Simulation summary

- Sn$_4$PbSe$_5$ (space group I4/mmm, no. 139), Ga$_{\mathrm{Sn}}$ (site 1 of 2), dopant: Ga, 25%: GGA-PBE calculated energy gap between occupied and unoccupied states 0.000 eV
- Ge$_2$Sc$_2$Se$_5$ (space group P$\bar{3}$m1, no. 164): LDA (remark: doubtful: it includes the strain energy of another functional's geometry) ΔE$_f$ -1.0 eV atom⁻¹
- NaPF$_6$ (space group Fm$\bar{3}$m, no. 225), (001) surface plane, thickness t = 3.9 Å: PBE+D3(BJ) valence band maximum below the vacuum level 9.1 eV
- Al$_2$O$_3$ (space group R$\bar{3}$, no. 148), (11$\bar{2}$0) surface plane, thickness t = 7.2 Å: GGA-PBEsol mean nearest-neighbour (NN) spacing 1.817 Å, extent of the slab's atomic coordinates along the surface normal 6.696 Å, minimum distance between any two atoms 1.726 Å
- B2 RuTi (space group Pm-3m), (110) surface, 6.5 Å film: GGA-PBE (remark: doubtful: it includes the strain energy of another functional's geometry) surface energy σ 2.6 J m⁻²
- α-LiAlO2 (space group R-3m), neutral Li vacancy, 28-atom cell, from the pure elements: r2SCAN+D4 (remark: doubtful: it includes the strain energy of another functional's geometry) E$_{form}$ 5.5 eV
- SnTiSrBaO$_6$ (space group F$\bar{4}$3m, no. 216): PBEsol+U (remark: doubtful) harmonic mean of the directional hole effective masses 1.083 m_0
- Tl3AsS3 (space group R3m): RPBE harmonic mean of the directional hole effective masses 0.398 m_0
- BN (space group F-43m), (110) surface, 8.9 Å film: HSE calculated minimum vertical band gap 4.184 eV [observed: BN (hexagonal layered, P63/mmc): smallest direct gap = 6.36 eV (film, 300 K, photocurrent excitation spectroscopy)]
- Ge$_2$BiSbTe$_5$ (space group Cm, no. 8): GGA-PBEsol avg. distance from Bi to its 6 NNs 3.081 Å, avg. distance from Sb to its 6 NNs 3.045 Å
- stannite-type SnCoCu$_2$S$_4$, Sb$_{\mathrm{Co}}$, 1 out of 4: WC (remark: doubtful: it includes the strain energy of another functional's geometry) substitution energy E$_{sub}$ 1.3 eV
- Mo4S5Se3 (space group P3m1), Sb substituting for S (site 5 of 5), 1 in 15: PBE+D3(BJ) (remark: doubtful: the moment doesn't fit the electron count, so bands are partly filled on this k-mesh) M$_{tot}$ per cell 0.659 μB, max. atomic spin moment m$_s$ 0.078 μB